Simulation summary

We ran PBE0@PBE on SnZnTe2 (R3m) and found that its calculated Eg^dir is 0.883 eV. We ran DFT-r2SCAN on the layered perovskite KLaTiO4(100) surface (9.5 Å film) and found that its calculated Eg^dir is 2.962 eV. Experiment gives bulk KLaTiO4 (P4/nmm) a band gap of 4.09 eV (powder).